DFT results

| Crystal | Symmetry | Case | experimental value | Method | Remark | Result |
|---|---|---|---|---|---|---|
| tetragonal Mn$_{2}$NiZn intermetallic | P4/mmm | (110)-oriented surface, 4.1 Å film | - | PBE | - | magnetization M 2.06 μ_B/atom |
| Bi$_{2}$Sb$_{2}$SeTe$_{5}$ | - | isolated sheet | - | PBEsol | - | valence band maximum below the vacuum level 5.15 eV |
| trigonal NaBiTeSe | P3m1 | - | - | PBE | - | a-axis length 5.178 Å; c-axis length 13.39 Å |
| hexagonal WN$_{2}$ (tungsten nitride) | P$\bar{6}$m2 | - | WN2 (R-3m): volume 13.18 Å³/atom (diffraction) | r2SCAN | - | volume 9.5 Å3/atom |
| cubic ordered LiMg$_{0.75}$Hg$_{0.25}$ | Im$\bar{3}$m | - | - | MACE-MPA-0 (machine-learned potential) | - | volume 19.3 Å3/atom |
| orthorhombic TiNbGe$_{4}$ (titanium niobium germanide) | F222 | neutral vacancy on the niobium sublattice, 36-atom cell | - | r2SCAN | - | DOS near E$_{F}$ (about ±0.4 eV) 0.362 states/eV per atom |
| fcc Cu | - | (111)-oriented surface, 10.3 Å film | Cu (Fm-3m): mean surface energy 1.65 J/m² | r2SCAN | - | E$_{surf}$ 1.59 J/m² |
| monoclinic Pd$_{2}$PtCo$_{3}$O$_{6}$ (palladium platinum cobalt oxide) | C2/m | (100)-oriented surface, 9.8 Å film | - | PBEsol | - | DOS near E$_{F}$ (about ±0.2 eV) 0.560 states/eV per atom |
| rhombohedral LiNbS$_{3}$ (lithium niobium sulfide) | R$\bar{3}$ | (11$\bar{2}$0)-oriented surface, 12.3 Å film | - | HSE06@PBE | - | theoretical minimum direct band gap 2.048 eV |
| cubic TiFe$_{3}$N (titanium iron nitride) | Pm$\bar{3}$m | - | - | rSCAN | doubtful | DOS near E$_{F}$ (about ±0.4 eV) 0.805 states/eV per atom; spin polarization near E$_{F}$ -55.52 %; maximum spin magnetic moment on a single atom 2.112 μ_B |
| rhombohedral CdPtF$_{6}$ (cadmium platinum fluoride) | R$\bar{3}$ | neutral cadmium on the platinum site, 32-atom cell, from the pure elements | - | r2SCAN | - | formation enthalpy 1.25 eV |
| orthorhombic MgZn$_{2}$Te$_{3}$ (magnesium zinc telluride) | Imm2 | (100)-oriented surface, 8.7 Å film | - | LDA | - | electron affinity (EA) 3.66 eV |
| Mo6C5 | C2/m | (110) surface, 13.3 Å film | - | PBE | - | electron work function 3.97 eV |
| orthorhombic CoB (cobalt boride) | Pnma | (001)-oriented surface, 3.9 Å film | - | LDA | - | electron work function 5.47 eV |
| HfO2 | Pca21 | (100) surface, 10.5 Å film | - | r2SCAN | doubtful: it includes the strain energy of another functional's geometry | E$_{surf}$ 1.56 J/m² |
| Cu3Au-type Ag$_{3}$Au | - | - | - | MACE-MPA-0 (machine-learned potential) | - | volume 18.0 Å3/atom |
| AlBP2 | - | sheet | - | PBEsol | doubtful: the cell and its end members may not have kept one structure | mixing enthalpy ΔH$_{mix}$ with respect to BP and AlP in the same 2D structure 203.1 meV atom⁻¹ |
| Nb2WRuN3 | Imm2 | (100) surface, 8.4 Å film | - | PET-MAD-S 1.6 (machine-learned potential) | - | E$_{surf}$ 1.73 J/m² |
| HfZrSe4 | C2/m | sheet, 2 layers | - | PBE+D3(BJ) | - | mean NN distance 2.673 Å; vertical height h between the lowest and highest atoms 9.267 Å; average spacing between neighboring layers 6.080 Å |
| Cu$_{2}$S (copper sulfide) | - | film, in (001) orientation,, about 8 Å thick, with Au for the outermost Cu | - | r2SCAN | - | electron affinity (EA) 3.57 eV |
| WC-type MoP | - | sulfur at the phosphorus position, 5.56% S | - | PBE | - | a-axis length 3.242 Å; c-axis length 3.189 Å; average distance from the dopant site to its 6 nearest neighbors 2.456 Å; change in average atomic volume 0.016 % |
| trigonal ordered AlAs$_{0.5}$Sb$_{0.5}$ | P3m1 | neutral vacancy on the arsenic sublattice (site 3 of 3), 48-atom cell, from the pure elements | - | PBEsol | doubtful | formation enthalpy 3.31 eV |
| monoclinic Re$_{4}$S$_{3}$Se$_{2}$Te$_{3}$ | Cm | - | - | PBE+D3(BJ) | - | formation energy -0.19 eV/atom |
| monoclinic Ta$_{2}$O$_{2}$F$_{3}$ | C2/c | niobium at the tantalum position, 1 in 8 | - | r2SCAN | doubtful: it includes the strain energy of another functional's geometry | ΔE$_{sub}$ -0.40 eV |
| rock salt PbSe | - | (110)-oriented surface, 6.5 Å film | - | SevenNet-l3i5 (machine-learned potential) | - | E$_{surf}$ 0.49 J/m² |
| alpha-quartz-type BeF$_{2}$ | - | (0001)-oriented surface, 10.6 Å film | - | LDA | - | theoretical band gap 6.59 eV |
| monoclinic PbSbS$_{2}$Br | C2/m | (100)-oriented surface, 20.5 Å film | - | PBE0@PBE | - | theoretical band gap 2.11 eV |
| orthorhombic ordered W$_{0.5}$Mo$_{0.5}$ | Cmmm | (010)-oriented surface, 9.0 Å film | - | PBE | doubtful | DOS near E$_{F}$ (about ±0.2 eV) 0.907 states/eV per atom |
| TiSi (titanium silicide) | - | film, in (010) orientation,, about 8 Å thick | - | PW91 | - | DOS near E$_{F}$ (about ±0.2 eV) 0.847 states/eV per atom |
| tetragonal LaOBiS$_{2}$ | P4/nmm | isolated sheet, 1 layer | - | MACE-MPA-0+D3(BJ) (machine-learned potential) | - | cleavage energy E$_{cl}$ 0.80 J/m² |
| monoclinic ordered Ge$_{0.5}$Si$_{2.5}$N$_{4}$ | Pm | neutral vacancy on the nitrogen sublattice (site 1 of 8), 28-atom cell | - | PBE | - | theoretical largest energy gap near the Fermi level 1.046 eV; theoretical highest occupied to lowest unoccupied eigenvalue gap 0.000 eV |
| trigonal Ta$_{2}$NbC$_{3}$ (tantalum niobium carbide) | P$\bar{3}$m1 | tungsten at the niobium position, 1 in 4 | - | LDA | doubtful: it includes the strain energy of another functional's geometry | ΔE$_{sub}$ 1.56 eV |